{"compound": "AlB2-type HfB2", "space_group": "P6/mmm", "method": "DFT (r2SCAN)", "DOS within ~0.4 eV of EF [states/eV per atom]": 0.084}
{"compound": "InGaNAs", "space_group": "P3m1", "method": "DFT (PBE)", "mean atomic volume [Å³/atom]": 19.7}
{"compound": "NbNBr", "space_group": "P3m1", "method": "PBE+D3(BJ)", "unit cell dimension a [Å]": 3.278, "cell parameter along the c axis [Å]": 22.09, "crystal density [g/cm^3]": 6.037, "mean nearest-neighbour (NN) spacing [Å]": 2.252, "mean nearest-neighbour (NN) distance of niobium for a coordination number of 3 [Å]": 2.196}
{"compound": "ordered In0.25Ga0.5Al0.25As", "space_group": "R3m", "system": "neutral Ga self-interstitial (Ga_i), 32 atoms/cell", "method": "DFT (PBE)", "calculated energy separation between the highest filled and lowest empty states [eV]": 0.000}
{"compound": "L10 NiPd", "method": "PET-OMat-S (machine-learned potential)", "remark": "without LO-TO splitting", "highest Γ-point phonon frequency [cm⁻¹]": 238}
{"compound": "tungsten nitride WN", "space_group": "P6_3mc", "system": "neutral C at an interstitial site (C_i), 36 atoms/cell", "method": "DFT (PBE)", "DOS within ~0.4 eV of EF [states/eV per atom]": 0.530}
{"compound": "HfZrTi4N6", "space_group": "C2/m", "system": "neutral Hf-on-Ti antisite (site 1 of 2), 24-atom cell, from the pure elements", "method": "DFT (PBEsol)", "E_f [eV]": 0.17}
{"compound": "antiperovskite Ca3GeN", "method": "DFT (LDA)", "calculated energy gap [eV]": 0.00}
{"compound": "beta-brass (CuZn)", "space_group": "Pm-3m", "method": "DFT (r2SCAN)", "DOS within ~0.4 eV of EF [states/eV per atom]": 0.235}
{"compound": "GeBiSbSe4", "space_group": "R3m", "system": "neutral Sb vacancy (V_Sb), relative to the pure elements, supercell of 28 atoms", "method": "r²SCAN+rVV10", "remark": "doubtful: it includes the strain energy of another functional's geometry", "E_f [eV]": 1.43}
{"compound": "(110)-oriented Si2CGe surface", "space_group": "Pmc2_1", "system": "film thickness 9.0 Å", "method": "PBE+D3", "remark": "doubtful: it includes the strain energy of another functional's geometry", "surface energy γ [J/m^2]": 0.89}
{"compound": "SnSSe", "space_group": "Cm", "system": "sheet, 2-layer stack", "method": "PBE+D3", "calculated minimum direct energy gap [eV]": 0.870}
{"compound": "InScO3", "space_group": "C2/m", "system": "(100) surface, 17.2 Å film", "method": "DFT (PBEsol)", "conduction band minimum below the vacuum level [eV]": 4.12}
{"compound": "(11-20)-oriented ordered Ga0.5Al0.5P0.5Sb0.5 surface", "space_group": "R3m", "system": "film thickness 8.2 Å", "method": "rSCAN", "calculated minimum direct energy gap [eV]": 1.409}
{"compound": "molybdenum chromium nitride Mo3CrN4", "space_group": "P-6m2", "system": "neutral Cr vacancy (V_Cr), 32 atoms/cell", "method": "DFT (PBEsol)", "mean outward displacement of first-shell atoms from the defect site [Å]": 0.049, "displacement d_max of the most displaced host atom [Å]": 0.182}
{"compound": "TaMo intermetallic", "space_group": "Cmmm", "system": "(010) face, film thickness 11.7 Å", "method": "DFT (LDA)", "calculated energy gap [eV]": 0.00}
{"compound": "sodium mercury arsenide NaHgAs", "space_group": "P4/nmm", "method": "DFT (PBEsol)", "mean atomic volume [Å³/atom]": 23.5}
{"compound": "WMoTe4", "space_group": "Pmn21", "system": "sheet, 1 layer", "method": "optB88-vdW", "work function [eV]": 4.66}
{"compound": "In3GaP4", "space_group": "Cm", "system": "(010) surface, 6.1 Å film", "method": "DFT (PBEsol)", "surface energy γ [J/m^2]": 0.75}
{"compound": "GeSiN2O", "space_group": "P21", "system": "S substituting for N (next to 1 Ge and 2 Si), 25% S", "method": "DFT (PBE)", "total spin moment ms of the cell [Bohr magnetons]": 1, "largest single-site spin moment (m_max) [Bohr magnetons]": 0.597}
{"compound": "NaC", "space_group": "I41/acd", "system": "(110) surface, 9.6 Å film", "method": "HSE06@PBE", "calculated minimum direct energy gap [eV]": 4.572}
{"compound": "wurtzite CdTe", "space_group": "P63mc", "system": "(11-20) surface, 6.9 Å film", "method": "hybrid DFT (HSE06)", "calculated minimum direct energy gap [eV]": 2.659, "experiment": "CdTe (P63mc): band gap = 1.47 eV (film, UV-Vis absorption)"}
{"compound": "ordered PbZr0.5Ti0.5O3", "space_group": "I4mm", "system": "Pb-site Ga (Ga_Pb), substitution level 1/6", "method": "DFT (PBE)", "remark": "doubtful", "total spin moment ms of the cell [Bohr magnetons]": 0.250, "largest single-site spin moment (m_max) [Bohr magnetons]": 0.051}
{"compound": "ordered In0.5Al0.5As0.25Sb0.75", "space_group": "Pmm2", "method": "DFT (PBEsol)", "remark": "doubtful: it includes the strain energy of another functional's geometry", "formation enthalpy [eV per atom]": -0.13}